{"compound": "trigonal CoNi2Si6", "space_group": "P-3m1, no. 164", "system": "+1% (0001) biaxial strain", "method": "GFN1-xTB (tight binding)", "volume [Å³/atom]": 14.6}
{"compound": "Ru4Ir", "space_group": "Cm", "system": "-3% uniaxial strain along [010]", "method": "DFT (PBE)", "DOS near EF (about ±0.2 eV) [states/eV per atom]": 0.790}
{"compound": "trigonal Pt2Al3", "space_group": "P-3m1, no. 164", "method": "DFT (PBEsol)", "volume [Å³/atom]": 15.9}
{"compound": "orthorhombic MnGeP3", "space_group": "Pnma, no. 62", "method": "DFT (PBE)", "largest on-site spin moment [Bohr magnetons]": 2.100}
{"compound": "rhombohedral MnTi2HfO6", "space_group": "R3, no. 146", "method": "DFT-LDA", "remark": "doubtful", "DOS near EF (about ±0.2 eV) [states/eV per atom]": 0.289, "degree of spin polarisation around EF [%]": -84.68, "largest on-site spin moment [Bohr magnetons]": 4.183}
{"compound": "rhombohedral AgIn2Sn", "space_group": "R3m, no. 160", "method": "DFT (PBEsol)", "crystallographic density Dx [g/cm³]": 7.646, "mean nearest-neighbor separation [Å]": 2.879, "lattice parameter a [Å]": 4.544, "cell parameter along the c axis [Å]": 33.25, "average In-site bond length (first coordination sphere) [Å]": 3.544}
{"compound": "cubic ordered NaBr0.75Cl0.25", "space_group": "Pm-3m, no. 221", "system": "at a pressure of 1.5 GPa", "method": "HSE06 hybrid DFT", "calculated Eg [eV]": 5.71}
{"compound": "ordered SiAs0.5P0.5", "system": "nanosheet", "method": "DFT (PBE)", "lattice parameter a [Å]": 3.611, "b-axis length [Å]": 20.93, "mean nearest-neighbor separation [Å]": 2.313, "geometric thickness (center to center of the outermost atoms) [Å]": 4.792, "minimum first-shell distance around Si [Å]": 2.270, "largest Si–ligand distance in the first coordination shell [Å]": 2.435}
{"compound": "trigonal Mg3Cd3SeTe5", "space_group": "P3m1, no. 156", "system": "+3.6% (10-10) biaxial strain", "method": "r2SCAN meta-GGA", "electron effective mass [m_e]": 0.16}
{"compound": "orthorhombic HMnSe2", "space_group": "Cmcm, no. 63", "method": "PET-OMat-S (machine-learned potential)", "wavenumber of the lowest-lying optical phonon at the Brillouin zone centre (negative if imaginary) [1/cm]": -704.0}
{"compound": "hexagonal tungsten trisulphide", "space_group": "P6/mmm, no. 191", "system": "at a pressure of 4 GPa", "method": "DFT (PBEsol)", "DOS near EF (about ±0.4 eV) [states/eV per atom]": 0.530}
{"compound": "orthorhombic LaAlPAs", "space_group": "Pmm2, no. 25", "method": "PET-MAD-S 1.6 (machine-learned potential)", "ΔEf [eV atom⁻¹]": -0.83}
{"compound": "tetragonal CuInGeSe4", "space_group": "I-4, no. 82", "system": "+2% equibiaxial strain in (001), other strain components zero", "method": "DFT (PBEsol)", "remark": "doubtful", "direction-averaged in-plane stress σip (positive for tension) [GPa]": 1.509}
{"compound": "monoclinic LN", "space_group": "C2/m, no. 12", "expt.": "LiNbO3 (R3c): volume 10.62 Å³/atom (300 K, diffraction)", "method": "MACE-MPA-0 (machine-learned potential)", "volume [Å³/atom]": 12.7}
{"compound": "orthorhombic K2NiC2O6", "space_group": "Fdd2, no. 43", "method": "PBE+U", "ΔEf [eV atom⁻¹]": -1.91}
{"compound": "Mg5Se4Te", "space_group": "I-4m2", "method": "DFT (PBE)", "calculated Eg [eV]": 1.90}